{"formula": "AuSn2", "sg": "#166", "case": "+2.25% shear strain between [11-20] and [0001]", "xc": "HISS", "remark": "doubtful: it relaxed to a cell whose proportions differ from the given one's by over 8%; without LO-TO splitting", "top optical phonon [cm⁻¹]": 113}
{"formula": "Sr2Hf3O8", "sg": "C2/m", "xc": "MACE-MPA-0 (machine-learned potential)", "remark": "without LO-TO splitting", "top optical phonon [cm⁻¹]": 618}
{"formula": "NbS3TaTe", "sg": "#156", "xc": "rVV10", "remark": "without LO-TO splitting", "top optical phonon [cm⁻¹]": 361}
{"formula": "CoCu8", "sg": "#139", "xc": "r²SCAN", "remark": "without LO-TO splitting", "top optical phonon [cm⁻¹]": 241}
{"formula": "Cu2LaMg", "sg": "#225", "xc": "HSE06", "remark": "without LO-TO splitting", "top optical phonon [cm⁻¹]": 194}
{"formula": "AsLaSSr", "sg": "#160", "xc": "MACE-MPA-0 (machine-learned potential)", "remark": "without LO-TO splitting", "top optical phonon [cm⁻¹]": 204}
{"formula": "Ni3PdC", "sg": "Pm-3m", "xc": "MACE-MPA-0 (machine-learned potential)", "remark": "without LO-TO splitting", "top optical phonon [cm⁻¹]": 487}
{"formula": "Pd4Se", "sg": "#114", "case": "-3% biaxial strain in the (001) plane", "xc": "r²SCAN", "remark": "without LO-TO splitting", "top optical phonon [cm⁻¹]": 232}
{"formula": "cubic cesium sodium iron chloride", "case": "+2.25% shear strain between [001] and [110]", "xc": "MACE-MPA-0 (machine-learned potential)", "remark": "without LO-TO splitting", "top optical phonon [cm⁻¹]": 254, "expt.": "unstrained Cs2NaFeCl6 (Fm-3m): highest zone-centre phonon 299.7 cm⁻¹ (single crystal, 110 K, polarised Raman scattering)"}
{"formula": "BrClF4HfK2", "sg": "#8", "case": "at 1.5 GPa", "xc": "r²SCAN", "remark": "without LO-TO splitting", "top optical phonon [cm⁻¹]": 581}
{"formula": "Au2AgIn2Sn", "sg": "P-4m2", "case": "-2.25% biaxial strain in the (001) plane, other dimensions held", "xc": "PET-OMAD-S (machine-learned potential)", "remark": "without LO-TO splitting", "top optical phonon [cm⁻¹]": 172}
{"formula": "AsB4PSb2", "sg": "#38", "case": "-0.75% biaxial strain in the (010) plane", "xc": "GGA-PBEsol", "remark": "without LO-TO splitting", "top optical phonon [cm⁻¹]": 703}
{"formula": "Al4AsInSb4", "sg": "#160", "case": "on the lattice of GaAl4AsSb4", "xc": "GGA-PBEsol", "remark": "without LO-TO splitting", "top optical phonon [cm⁻¹]": 367}
{"formula": "ErPPt", "sg": "#216", "xc": "r²SCAN", "remark": "doubtful: the run may have ended in a false, metastable or unconverged electronic or spin state; without LO-TO splitting", "top optical phonon [cm⁻¹]": 177}
{"formula": "Co3Sn2Ge2", "sg": "Immm", "xc": "PET-OMat-S (machine-learned potential)", "remark": "without LO-TO splitting", "top optical phonon [cm⁻¹]": 256}
{"formula": "GeO3Sn", "sg": "#167", "xc": "r²SCAN", "remark": "without LO-TO splitting", "top optical phonon [cm⁻¹]": 724}
{"formula": "AgCu2GaO4", "sg": "#121", "xc": "GGA-PBEsol", "remark": "without LO-TO splitting", "top optical phonon [cm⁻¹]": 581}
{"formula": "AlBeInSe4", "sg": "#82", "xc": "PET-OMAD-S (machine-learned potential)", "remark": "without LO-TO splitting", "top optical phonon [cm⁻¹]": 485}
{"formula": "CdMgS4Zn2", "sg": "#111", "case": "+2% biaxial strain in the (001) plane, other dimensions held", "xc": "PET-OMAD-S (machine-learned potential)", "remark": "without LO-TO splitting", "top optical phonon [cm⁻¹]": 329}
{"formula": "I6Li2Ti", "sg": "#148", "case": "on the lattice of Li2HfI6", "xc": "LDA", "remark": "without LO-TO splitting", "top optical phonon [cm⁻¹]": 292}
{"formula": "NbVMo2", "sg": "Fm-3m", "xc": "PET-OMAD-S (machine-learned potential)", "remark": "without LO-TO splitting", "top optical phonon [cm⁻¹]": 273}
{"formula": "CuAg2C3N3S3", "sg": "Cm", "case": "+3.6% biaxial strain in the (001) plane", "xc": "r²SCAN", "remark": "without LO-TO splitting", "top optical phonon [cm⁻¹]": 2201}
{"formula": "F6OsRb", "sg": "#166", "xc": "HSE06", "remark": "without LO-TO splitting", "top optical phonon [cm⁻¹]": 695}
{"formula": "Al8P5Sb3", "sg": "#6", "case": "+1.5% biaxial strain in the (010) plane", "xc": "GGA-PBEsol", "remark": "without LO-TO splitting", "top optical phonon [cm⁻¹]": 428}